Simulation summary

Within GGA-PBEsol, PbCsI2Br (space group Pmmm) (initial structure: P21/m) is found to have a calculated energy gap of 2.07 eV.
Within HSEsol, chromium sulfide bromide (space group Pmmn) (P = 6 GPa) is found to have a calculated energy gap of 1.39 eV. Experimentally, CrSBr (Pmmn) at ambient pressure has an optical gap of 1.37 eV (20 K, exciton resonance from polarised reflectance).
Within HSE06@PBE, SnSi3Ge4 (space group P-4m2) (-1.6% [001] uniaxial strain) (remark: doubtful: the step to a band edge, which was taken from another method's bands, may not hold here) is found to have a calculated energy gap of 0.71 eV.
Within HSE, cubic TiS2 (space group Fd-3m) (+2.25% biaxial strain in the (001) plane) is found to have a calculated energy gap of 0.26 eV. Experimentally, unstrained TiS2 (1T, P-3m1) has a band gap of 0.17 eV.
A two-dimensional (2D) nanosheet of Mo2Re2S5Se3 was studied in GGA-PBE, where its calculated energy gap equals 0.20 eV.
InGaAs2 (space group P3m1) was studied in LDA, where its calculated energy gap equals 0.00 eV. In experiments on Ga0.5In0.5As (alloy, F-43m), the band gap is 0.75 eV.
Within r2SCAN+D3(BJ), SnHfSSe3 (space group P3m1) (-1% (0001) biaxial strain) is found to have a calculated energy gap of 0.53 eV.
Within HSE06@PBE, rhombohedral lithium niobate (space group R3c) (uniaxial ε_[1-100] = -3%, ε⊥ = 0) is found to have a calculated energy gap of 5.52 eV. In the lab, unstrained LiNbO3 (R3c) shows a band gap of 4.0 eV (approximate).
ilmenite zinc metastannate (P = 4.5 GPa) was studied in HSE, where its calculated energy gap equals 3.44 eV. Experiment gives ZnSnO3 (R-3) at ambient pressure a band gap of 3.7 eV (powder, optical absorption).
Ge5Si (space group Imm2) (uniaxial ε_[100] = -3%, ε⊥ = 0) was studied in GFN1-xTB (tight binding), where its calculated energy gap equals 0.00 eV.
AlCuSiO4 (space group I212121) (P = 3 GPa) was studied in TPSS, where its calculated energy gap equals 1.05 eV.
matlockite PbFCl was studied in HSE, where its calculated energy gap equals 4.54 eV. Measurements on PbFCl (P4/nmm) find a band gap of 5.2 eV (single crystal, reflection spectroscopy).
Within HSE06@PBE, zinc-blende ZnS (space group F-43m) (at 6 GPa) is found to have a calculated energy gap of 3.52 eV. Experimentally, ZnS (β, F-43m) at ambient pressure has a band gap of 3.54 eV (300 K).
Within GW (G0W0@LDA), rock-salt LiCl (space group Fm-3m) (-2% uniaxial strain along [111]) is found to have a calculated energy gap of 8.93 eV. Experimentally, unstrained LiCl (rock-salt, Fm-3m) has a band gap of 9.5 eV (approximate).
NbTaNa2O6 (space group P4/mmm) (-1.5% (001) biaxial strain) was studied in PBE0@PBE, where its calculated energy gap equals 4.32 eV.
Within GGA-PBE, Hf2NbC3 (space group P-3m1) (on the lattice of Ta2NbC3) is found to have a calculated energy gap of 0.00 eV.
Within WC, molybdenum (space group P63/mmc) is found to have a calculated energy gap of 0.00 eV. In experiments on Mo (Im-3m), the band gap is 0 eV (a metal, no gap).
A two-dimensional (2D) nanosheet of SnSSe was studied in LDA (remark: doubtful: the gap is so narrow that the bands may be crossed or inverted), where its calculated energy gap equals 0.05 eV.
Ga3AgLa (space group I-4m2) was studied in GGA-PBEsol, where its calculated energy gap equals 0.00 eV.
Within HSE06@PBE, SnGeO2 (space group P4/nmm) (+1.6% biaxial strain in the (001) plane) is found to have a calculated energy gap of 1.74 eV.
Within GW (G0W0@PBE), alpha-gallium oxide (space group R-3c) is found to have a calculated energy gap of 4.66 eV. Experiment gives Ga2O3 (R-3c) a band gap of 5.1 eV (α, corundum).
Within HSE06@PBE, perovskite cadmium metastannate is found to have a calculated energy gap of 2.46 eV. In the lab, it shows a band gap of 3.0 eV (powder).
NbTi5C3N3 (space group Cm) was studied in r²SCAN, where its calculated energy gap equals 0.00 eV.
WMoSe2Te2 (space group P-6m2) (+0.5% biaxial strain in the (0001) plane) was studied in HSE06@PBE (remark: doubtful: the step to a band edge, which was taken from another method's bands, may not hold here), where its calculated energy gap equals 0.92 eV.